Simulation summary

## indium aluminum nitride InAlN<sub>2</sub> (space group P3m1), +1.5% uniaxial strain along [0001]
r²SCAN results
length of lattice vector a: 3.304 Å
cell length c: 11.04 Å
density: 5.407 g cm⁻³
nearest-neighbor distance averaged over all atoms: 1.978 Å
shortest center-to-vertex distance in the In coordination polyhedron: 2.100 Å
longest In–X distance (X = first-shell neighbor): 2.211 Å

## Sc<sub>2</sub>RuPd intermetallic (space group P4/mmm)
r²SCAN results
length of lattice vector a: 3.254 Å
cell length c: 6.415 Å
density: 7.272 g cm⁻³
nearest-neighbor distance averaged over all atoms: 2.783 Å

## niobium molybdenum germanide NbMoGe<sub>4</sub> (space group C2/m)
r²SCAN results
length of lattice vector a: 8.999 Å
unit-cell parameter b: 3.344 Å
cell length c: 6.719 Å
density: 8.483 g cm⁻³
nearest-neighbor distance averaged over all atoms: 2.718 Å
conventional unit-cell parameter β: 111.8 deg

## Ge<sub>3</sub>Si (space group P-4m2), at 6 GPa
GGA-PBEsol results
length of lattice vector a: 3.889 Å
cell length c: 5.482 Å
density: 4.927 g cm⁻³
nearest-neighbor distance averaged over all atoms: 2.370 Å
shortest center-to-vertex distance in the Ge coordination polyhedron: 2.361 Å
longest Ge–X distance (X = first-shell neighbor): 2.397 Å

## MgZn3O4 (space group P-43m)
r²SCAN results
length of lattice vector a: 4.559 Å
density: 4.986 g cm⁻³
nearest-neighbor distance averaged over all atoms: 1.967 Å
shortest center-to-vertex distance in the O coordination polyhedron: 1.960 Å
longest O–X distance (X = first-shell neighbor): 1.979 Å

## magnesium selenide MgSe (space group Cm)
r²SCAN results
length of lattice vector a: 7.302 Å
unit-cell parameter b: 4.217 Å
cell length c: 10.53 Å
density: 3.261 g cm⁻³
nearest-neighbor distance averaged over all atoms: 2.574 Å
mean nearest-neighbour (NN) distance of magnesium for a coordination number of 4: 2.575 Å
experiment: MgSe (rock salt, Fm-3m): density 4.21 g/cm³

## MgCuZn<sub>2</sub> intermetallic (space group P6<sub>3</sub>/mmc)
r²SCAN results
length of lattice vector a: 4.183 Å
cell length c: 8.117 Å
density: 5.904 g cm⁻³
nearest-neighbor distance averaged over all atoms: 2.559 Å

## Zr<sub>3</sub>CoPtNiAl<sub>3</sub> (space group P-6)
r²SCAN results
length of lattice vector a: 7.028 Å
cell length c: 3.442 Å
density: 7.526 g cm⁻³
nearest-neighbor distance averaged over all atoms: 2.563 Å

## HfAu4 (space group I4/m), +1% uniaxial strain along [001]
r²SCAN results
length of lattice vector a: 6.623 Å
cell length c: 4.064 Å
density: 18.00 g cm⁻³
nearest-neighbor distance averaged over all atoms: 2.863 Å
shortest center-to-vertex distance in the Hf coordination polyhedron: 2.904 Å
longest Hf–X distance (X = first-shell neighbor): 2.944 Å

## Mg<sub>2</sub>SnSiAs<sub>4</sub> (space group I-4)
r²SCAN results
length of lattice vector a: 5.994 Å
cell length c: 11.35 Å
density: 4.034 g cm⁻³
nearest-neighbor distance averaged over all atoms: 2.457 Å

## MgZn<sub>5</sub>S<sub>4</sub>Se<sub>2</sub> (space group P3m1)
r²SCAN results
length of lattice vector a: 3.898 Å
cell length c: 19.24 Å
density: 4.180 g cm⁻³
nearest-neighbor distance averaged over all atoms: 2.369 Å

## SiGe (space group R-3m), -1.5% biaxial strain in the (0001) plane
r²SCAN results
length of lattice vector a: 3.865 Å
cell length c: 19.33 Å
density: 4.012 g cm⁻³
nearest-neighbor distance averaged over all atoms: 2.378 Å
shortest center-to-vertex distance in the Ge coordination polyhedron: 2.398 Å
longest Ge–X distance (X = first-shell neighbor): 2.400 Å

## BiTaO4 (space group Pnc2)
r²SCAN results
length of lattice vector a: 5.431 Å
unit-cell parameter b: 5.300 Å
cell length c: 5.718 Å
density: 9.159 g cm⁻³
nearest-neighbor distance averaged over all atoms: 1.962 Å
experiment: BiTaO4 (phase not stated): density 9.149 g/cm³ (from XRD lattice parameters)

## scandium hafnium vanadium oxide Sc<sub>2</sub>HfVO (space group P4/mmm)
r²SCAN results
remark: not the ground state; doubtful
length of lattice vector a: 4.314 Å
cell length c: 4.560 Å

## cadmium zinc indium oxide CdZnIn<sub>4</sub>O<sub>8</sub> (space group R3m)
HSE results
length of lattice vector a: 6.447 Å
cell length c: 15.44 Å
density: 6.855 g cm⁻³
nearest-neighbor distance averaged over all atoms: 2.115 Å
mean nearest-neighbour (NN) distance of indium for a coordination number of 4: 2.142 Å

## tantalum hafnium carbide TaHfC (space group P-1)
GGA-PBEsol results
remark: doubtful: the cell's symmetry or starting geometry may have kept it from a lower structure
length of lattice vector a: 3.150 Å
unit-cell parameter b: 5.512 Å
cell length c: 5.932 Å
nearest-neighbor distance averaged over all atoms: 2.194 Å

## cubic BaZrO<sub>3</sub> (space group Pm-3m)
r²SCAN results
length of lattice vector a: 4.205 Å
density: 6.176 g cm⁻³
nearest-neighbor distance averaged over all atoms: 2.277 Å
experiment: a = 4.18 Å (cubic perovskite, single crystal XRD), density 6.23 g/cm³ (cubic perovskite, theoretical density)

## BAlAs<sub>2</sub> (space group Pmm2), +1.5% biaxial strain in the (001) plane
HSE results
length of lattice vector a: 3.715 Å
unit-cell parameter b: 11.53 Å
cell length c: 5.103 Å
density: 4.277 g cm⁻³
nearest-neighbor distance averaged over all atoms: 2.201 Å
shortest center-to-vertex distance in the As coordination polyhedron: 2.103 Å

## lithium platinum antimonide Li<sub>2</sub>PtSb (space group F-43m)
GGA-PBEsol results
length of lattice vector a: 6.277 Å
density: 8.884 g cm⁻³
nearest-neighbor distance averaged over all atoms: 2.718 Å

## Lu<sub>4</sub>N<sub>2</sub>O<sub>3</sub> (space group C2/m)
r²SCAN results
length of lattice vector a: 10.91 Å
unit-cell parameter b: 3.319 Å
cell length c: 8.505 Å
density: 9.878 g cm⁻³
nearest-neighbor distance averaged over all atoms: 2.186 Å
conventional unit-cell parameter β: 122.1 deg

## ScRhNiZn intermetallic (space group F-43m)
r²SCAN results
length of lattice vector a: 6.089 Å
density: 8.000 g cm⁻³
nearest-neighbor distance averaged over all atoms: 2.637 Å

## lanthanum zirconium arsenide LaZrAs (space group P4/nmm)
r²SCAN results
length of lattice vector a: 4.238 Å
cell length c: 8.324 Å
density: 6.777 g cm⁻³
nearest-neighbor distance averaged over all atoms: 2.984 Å

## NbRu3 (space group R-3m)
r²SCAN results
length of lattice vector a: 5.474 Å
cell length c: 6.708 Å
density: 11.34 g cm⁻³
nearest-neighbor distance averaged over all atoms: 2.737 Å
mean nearest-neighbour (NN) distance of niobium for a coordination number of 12: 2.737 Å

## B<sub>3</sub>As<sub>2</sub>Sb (space group I-4m2), +1% biaxial strain in the (001) plane
r²SCAN results
length of lattice vector a: 3.530 Å
cell length c: 14.80 Å
density: 5.476 g cm⁻³
nearest-neighbor distance averaged over all atoms: 2.133 Å
shortest center-to-vertex distance in the As coordination polyhedron: 2.111 Å
longest As–X distance (X = first-shell neighbor): 2.119 Å

## Y<sub>2</sub>C<sub>3</sub>N<sub>6</sub> (space group C2/m), -1.2% biaxial strain in the (001) plane
r²SCAN results
length of lattice vector a: 14.13 Å
unit-cell parameter b: 3.734 Å
cell length c: 5.238 Å
density: 3.598 g cm⁻³
nearest-neighbor distance averaged over all atoms: 1.423 Å
shortest center-to-vertex distance in the N coordination polyhedron: 1.206 Å

## MgTaRh2 (space group P4/mmm)
r²SCAN results
length of lattice vector a: 3.083 Å
cell length c: 6.566 Å
density: 10.94 g cm⁻³
nearest-neighbor distance averaged over all atoms: 2.709 Å

## Cu3Ti-type Cu<sub>3</sub>Sn, -3.6% biaxial strain in the (010) plane
r²SCAN results
length of lattice vector a: 4.127 Å
unit-cell parameter b: 5.747 Å
cell length c: 4.616 Å
density: 9.384 g cm⁻³
nearest-neighbor distance averaged over all atoms: 2.581 Å
shortest center-to-vertex distance in the Sn coordination polyhedron: 2.656 Å
experiment: Cu3Sn (Pmmn): a = 4.32, b = 5.49, c = 4.74 Å (diffraction, on the paper's own axes); unstrained Cu3Sn (orthorhombic Cu3Ti type, Pmmn): density 8.9 g/cm³

## sodium barium niobium oxide NaBaNb<sub>2</sub>O<sub>6</sub> (space group P4/mmm)
r²SCAN results
length of lattice vector a: 5.693 Å
cell length c: 4.038 Å
density: 5.609 g cm⁻³
nearest-neighbor distance averaged over all atoms: 2.180 Å

## Na2CaHfTe4 (space group P2/m), -0.8% biaxial strain in the (001) plane
HSE results
length of lattice vector a: 7.552 Å
unit-cell parameter b: 4.268 Å
cell length c: 7.894 Å
density: 5.302 g cm⁻³
nearest-neighbor distance averaged over all atoms: 3.015 Å
shortest center-to-vertex distance in the Te coordination polyhedron: 2.888 Å

## calcium scandium tungsten oxide Ca<sub>2</sub>ScWO<sub>6</sub> (space group C2/m)
r²SCAN results
length of lattice vector a: 9.543 Å
unit-cell parameter b: 5.589 Å
cell length c: 5.564 Å
density: 5.540 g cm⁻³
nearest-neighbor distance averaged over all atoms: 2.045 Å
conventional unit-cell parameter β: 125.1 deg

## KMgBi intermetallic (space group P4/nmm), at 8 GPa
r²SCAN results
length of lattice vector a: 4.588 Å
cell length c: 7.742 Å
density: 5.552 g cm⁻³
nearest-neighbor distance averaged over all atoms: 3.006 Å
shortest center-to-vertex distance in the K coordination polyhedron: 3.303 Å
longest K–X distance (X = first-shell neighbor): 3.570 Å
experiment: KMgBi (P4/nmm) at ambient pressure: a = 4.881, c = 8.382 Å

## lanthanum lutetium oxide La<sub>3</sub>LuO<sub>6</sub> (space group P3m1), +1.2% uniaxial strain along [0001]
r²SCAN results
length of lattice vector a: 3.842 Å
cell length c: 12.20 Å
density: 7.322 g cm⁻³
nearest-neighbor distance averaged over all atoms: 2.354 Å
shortest center-to-vertex distance in the Lu coordination polyhedron: 2.162 Å
longest Lu–X distance (X = first-shell neighbor): 2.257 Å